Comparing methods with experiment: lattice constant c

tetragonal Sr2MgWO6
- experiment: 7.945 Å (295 K, powder diffraction)
- experiment: 7.946 Å (powder X-ray diffraction)
- experiment: 7.949 Å (295 K, X-ray diffraction)
- calculated, LDA: 7.902 Å
- calculated, PBEsol: 7.97 Å
- calculated, r²SCAN: 7.976 Å
- calculated, PBE: 8.052 Å

RbAuTe (P63/mmc)
- experiment: 10.375 Å (diffraction)
- calculated, r²SCAN: 10.47 Å
- calculated, PBEsol: 10.39 Å

GdCuAl3 (I4mm)
- experiment: 10.623 Å (single crystal, single-crystal X-ray diffraction)
- calculated, PBEsol: 10.56 Å

Mg2LaCu9 (P63/mmc)
- experiment: 16.263 Å (TbCu9Mg2 type)
- calculated, LDA: 15.8 Å